DFT results

With MACE-MPA-0 (machine-learned potential), we obtain for ScV4Ru5 [No. 123] an atomic volume of 14.2 A^3/atom. With Buckingham (force field), we obtain for brookite TiO2 [Pbca] an atomic volume of 10.6 A^3/atom. Experiment gives it a volume of 10.72 Å³/atom (diffraction). With vdW-DF2, we obtain for Mo3S4Te2 [No. 8] an atomic volume of 23.0 A^3/atom. Calculations on TiTa2Si5Ge [C2] with PBEsol yield an atomic volume of 14.4 A^3/atom. Calculations on SrScAgTe3 [No. 11] with PET-OMat-S (machine-learned potential) yield an atomic volume of 30.2 A^3/atom. Calculations on La2PdGe2 [C2/m] with PET-OMAD-S (machine-learned potential) yield an atomic volume of 23.6 A^3/atom. Calculations on SrRuO3 [No. 74] with SCAN (remark: doubtful) yield an atomic volume of 12.0 A^3/atom. As measured, SrRuO3 (Pnma) has a volume of 12.08 Å³/atom (diffraction). With PBEsol, we obtain for Ta4CdC2As [Amm2] (remark: doubtful: it relaxed to a cell whose proportions differ from the given one's by over 8%) an atomic volume of 14.7 A^3/atom. Calculations on HfCoSi2 [No. 63] with PET-OMat-S (machine-learned potential) yield an atomic volume of 14.5 A^3/atom. With vdW-DF-C09, we obtain for ZnLaSn [No. 139] an atomic volume of 25.5 A^3/atom. With r2SCAN, we obtain for InGa3Al4N6P2 [Cm] an atomic volume of 13.5 A^3/atom. With PET-MAD-S 1.6+D3(BJ) (machine-learned potential), we obtain for Sr2OPo [No. 129] an atomic volume of 27.4 A^3/atom. Calculations on Ba4PbTe5 [No. 139] with PBEsol yield an atomic volume of 40.4 A^3/atom. With r2SCAN, we obtain for MgHfRhGa [F-43m] an atomic volume of 16.6 A^3/atom. With PBEsol+D3, we obtain for chalcopyrite AgAlS2 an atomic volume of 20.4 A^3/atom. Measurements on it find a volume of 20.80 Å³/atom (diffraction). With MACE-MPA-0 (machine-learned potential), we obtain for Sc2IrPt [No. 123] an atomic volume of 17.3 A^3/atom. Calculations on LaPdAuGe2 [No. 129] with PBEsol yield an atomic volume of 19.6 A^3/atom. With r2SCAN, we obtain for Fe8Ir [No. 139] an atomic volume of 12.2 A^3/atom. With r2SCAN, we obtain for TaRu2 [No. 141] an atomic volume of 15.0 A^3/atom. With PBE0-1/3, we obtain for SrCa2PSb [No. 99] an atomic volume of 34.8 A^3/atom. Calculations on Sr4SeSI4 [No. 12] with rev-vdW-DF2 yield an atomic volume of 37.6 A^3/atom. Calculations on TiMn4Te4 [No. 87] with PBEsol (remark: doubtful) yield an atomic volume of 19.2 A^3/atom. Calculations on ZrTiGe2Te2 [No. 99] with SOGGA yield an atomic volume of 19.6 A^3/atom. With MACE-MPA-0 (machine-learned potential), we obtain for ordered Sn0.5Ge0.5 [No. 186] an atomic volume of 28.6 A^3/atom.